{"compound": "monoclinic CuAlAs4", "space_group": "Pc, no. 7", "method": "HSE06", "net moment [μB/atom]": 0.00}
{"compound": "trigonal Cu2GaAl2", "space_group": "P-3m1, no. 164", "method": "r²SCAN", "shear modulus [GPa]": 43, "Young's modulus [GPa]": 113}
{"compound": "cubic magnesium antimonide", "space_group": "P213, no. 198", "method": "r2SCAN+rVV10", "volume [Å³/atom]": 29.1, "lab value": "Mg3Sb2 (P-3m1): volume 26.18 Å³/atom (diffraction)"}
{"compound": "Sr2CdBi2", "space_group": "Cmc21", "method": "r2SCAN+rVV10", "energy of formation [eV/atom]": -0.89}
{"compound": "hexagonal Re14RuOs", "space_group": "P-6m2, no. 187", "method": "r²SCAN", "volume [Å³/atom]": 14.6}
{"compound": "orthorhombic Hf2NbAl", "space_group": "Cmcm, no. 63", "system": "(221) face", "method": "r²SCAN", "surface energy [J/m2]": 2.00}
{"compound": "orthorhombic RuGa2", "space_group": "Fddd, no. 70", "system": "temperature: 300, grain: 50", "method": "Boltzmann equation in PET-MAD, on a structure that the potential relaxed and DFT didn't", "share of the lattice thermal conductivity that is tunnelling between modes at 300 K by the Boltzmann equation in a learned potential [%]": 4.58, "share of the heat-carrying phonons' scattering that is by four-phonon collisions at 300 K by the Boltzmann equation in a learned potential [%]": 7.4, "free path beyond which half of the heat is carried at 300 K by the Boltzmann equation in a learned potential [nm]": 14.6, "lattice thermal conductivity along a at 300 K by the Boltzmann equation in a learned potential [W/(m K)]": 5.05, "lattice thermal conductivity along b at 300 K by the Boltzmann equation in a learned potential [W/(m K)]": 5.82, "lattice thermal conductivity along c at 300 K by the Boltzmann equation in a learned potential [W/(m K)]": 7.89, "lab value": "thermal conductivity 7 W/(m K) (polycrystal, 95% dense, 295 K, laser flash)"}
{"compound": "tetragonal In3AlN4", "space_group": "I-42m, no. 121", "method": "HSE06", "calculated least direct gap [eV]": 1.51}
{"compound": "hexagonal NbWC2", "space_group": "P-6m2, no. 187", "method": "r²SCAN", "remark": "the magnetic order is undecided", "net moment [μB/atom]": 0.10}
{"compound": "Hf2BTe", "space_group": "P63/mmc", "method": "r2SCAN+rVV10", "calculated band gap [eV]": 0.00}
{"compound": "hexagonal Sb2Te", "space_group": "P-3m1", "method": "r2SCAN+D4", "shear modulus [GPa]": 22, "Young's modulus [GPa]": 54}
{"compound": "cubic Sc3SnN", "space_group": "Pm-3m, no. 221", "system": "spin-orbit: if heavy", "method": "Ziman's formula (on r2SCAN's electron-phonon coupling, with PBEsol's spin-orbit correction)", "rise of the phonon-limited resistivity with temperature at 300 K in r2SCAN, with any correction for spin-orbit coupling [% per K]": 0.395}